trigonal Bi2Te (space group P-3m1, no. 164) by G0W0 from r²SCAN => excited-electron lifetime at 2 eV from one-shot GW 8.8 fs, single-shot GW inelastic MFP of excited electrons at 2 eV 9.6 nm, single-shot GW inelastic MFP of excited electrons at 5 eV 2.1 nm, G0W0 quasiparticle lifetime of holes 2 eV below the Fermi level 4.9 fs, inelastic mean free path (IMFP) of 2 eV holes from G₀W₀ 4.9 nm
orthorhombic ScPtAl (space group Pnma, no. 62) by r²SCAN => G-modulus 37 GPa, modulus of elasticity 101 GPa
Zn2GaPN4 (space group I-4) by r²SCANh => computed energy gap 3.71 eV
rhombohedral BaSnF6 (barium hexafluorostannate) (space group R-3, no. 148), temperature: 300 by Boltzmann equation in the hybrid HSE06 => average lattice thermal conductivity at 300 K (HSE06) 1.01 W m-1 K-1, smallest principal value of the HSE06 BTE lattice thermal conductivity tensor at 300 K 0.98 W m-1 K-1, ratio of κL along the most conductive direction to that along the least conductive at 300 K (Boltzmann transport, HSE06) 1.11, average phonon linewidth as a percentage of frequency at 300 K from a BTE calculation at the HSE06 level 7.69 %, HSE06 BTE fraction of phonon thermal conductivity arising from intermode tunneling at 300 K 29.53 %
FeRuSi3 (space group P21/c) by r²SCAN => E_form -0.40 eV per atom
trigonal In2S (indium(I) sulfide) (space group P-3m1, no. 164) by PBEsol => G-modulus 12 GPa, modulus of elasticity 31 GPa
Ba2ScSbO6 (space group Fm-3m), (311) surface by r²SCAN => surface energy γ 1.40 J m-2
CdAlSiAs3 (space group P21), (100) surface by r²SCAN => surface energy γ 0.55 J m-2
rhombohedral BiInTe2 (space group R3m, no. 160) by r²SCAN => computed minimum direct band gap 0.60 eV
tetragonal NaSrCl4 (space group I41/amd, no. 141) by r²SCAN => E_form -1.99 eV per atom
rhombohedral TiNb3O6 (space group R-3, no. 148) by HSE06 => computed minimum direct band gap 1.60 eV, computed band gap in the presence of spin-orbit coupling 1.39 eV, volumetric mass density 5.42 g/cm3, ΔE vs. competing phases -61 meV/atom
BaZnO2 (space group P3121) by r²SCAN => V/N 16.8 Å³/atom; vs experiment: volume 17.00 Å³/atom (diffraction)
rhombohedral GaGeP (space group R3m, no. 160), temperature: 300 by Boltzmann equation in PET-MAD, on a structure that the potential relaxed and DFT didn't => mean phonon thermal conductivity κph at 300 K from the Peierls-Boltzmann equation with a learned interatomic potential 42.80 W m-1 K-1, largest eigenvalue of the κl tensor at 300 K (MLIP + BTE) 46.25 W m-1 K-1, κL along the lowest-κ direction at 300 K (MLIP, BTE) 35.90 W m-1 K-1, κL,max/κL,min at 300 K (MLIP, BTE) 1.29, average isotopically pure lattice thermal conductivity at 300 K (BTE, machine-learning potential) 46.59 W m-1 K-1, MLIP-predicted mean relative line width of the phonon modes at 300 K from the Peierls-Boltzmann equation 0.60 %
La2AuSi3 (space group P-6m2) by r²SCAN => E_form -0.83 eV per atom
monoclinic Ba2PbInO6 (space group C2/m, no. 12) by r²SCAN+rVV10 => optical transmission window width above the lowest-energy plasmon 0.14 eV, width of the hyperbolic energy window 0.00 eV, chroma C* 6, lightness L* 35, a* value -3, color coordinate b* -6
monoclinic HfV3O8 (space group Pc, no. 7) by Boltzmann equation in r²SCAN+U => κC/(κP + κC) at T = 300 K (r2SCAN+U phonon BTE) 30.00 %, mean phonon Γ/ω (r2SCAN+U, 300 K) 3.4 %